Calculated properties

| compound | symmetry | case | theory | remark | result | lab value |
|---|---|---|---|---|---|---|
| alpha-quartz silica | P3121 | - | PBE | - | lowest zone-center optical phonon frequency (negative if imaginary) 115.4 cm-1 | - |
| LuCuSn | P63mc | - | PBE+rVV10L | - | calculated bandgap 0.00 eV | - |
| Tl2CsScF6 | I4/m | - | PBEsol | - | volume per atom 19.8 Å3/atom | - |
| W2MoReS8 | P-6m2 | +4.5% shear strain between [1-100] and [0001] | vdW-DF-C09 | - | DOS near EF (about ±0.4 eV) 0.253 states/eV per atom | - |
| BiSb3Se2Te4 | R3m | - | PBE+D3(BJ) | - | a-axis lattice constant 4.219 Å; length of lattice vector c 58.62 Å; ρ_calc 6.849 g/cm^3; nearest-neighbor distance averaged over all atoms 2.988 Å | - |
| Sc4InN5 | R-3m | - | rSCAN | doubtful: it includes the strain energy of another functional's geometry | E_form -1.74 eV atom⁻¹ | - |
| MgAuF3 | Pm-3m | - | LDA (VWN) | - | DOS near EF (about ±0.2 eV) 0.747 states/eV per atom | - |
| Mo2Se3Te | P3m1 | - | LDA | doubtful | mean electronic dielectric constant ε∞ 15.77; direction-averaged n(0) 3.971 | - |
| Mn3AgN | P-4m2 | +2% biaxial strain in the (001) plane | vdW-DF-cx | - | total magnetic moment per atom 0.00 Bohr magnetons per atom | - |
| cubic strontium hafnate | - | - | PBE | - | calculated min. direct gap 3.999 eV | SrHfO3 (Pnma): band gap = 6.1 eV (film, spectroscopic ellipsometry) |
| TaMoSe3Te | - | freestanding sheet, -2% biaxial strain in its plane | PET-OMat-S (machine-learned potential) | - | E_strained − E_unstrained 7.743 meV per atom; average in-plane stress (tensile positive) -1.833 N/m | - |
| hexagonal diamond tin | - | -2% biaxial strain in the (11-20) plane | PBEsol | without LO-TO splitting | highest-frequency Γ mode without LO–TO splitting 192 cm-1 | unstrained Sn (beta-Sn, body-centred tetragonal, I41/amd): highest zone-centre phonon = 125.1 cm⁻¹ (300 K, Raman scattering) |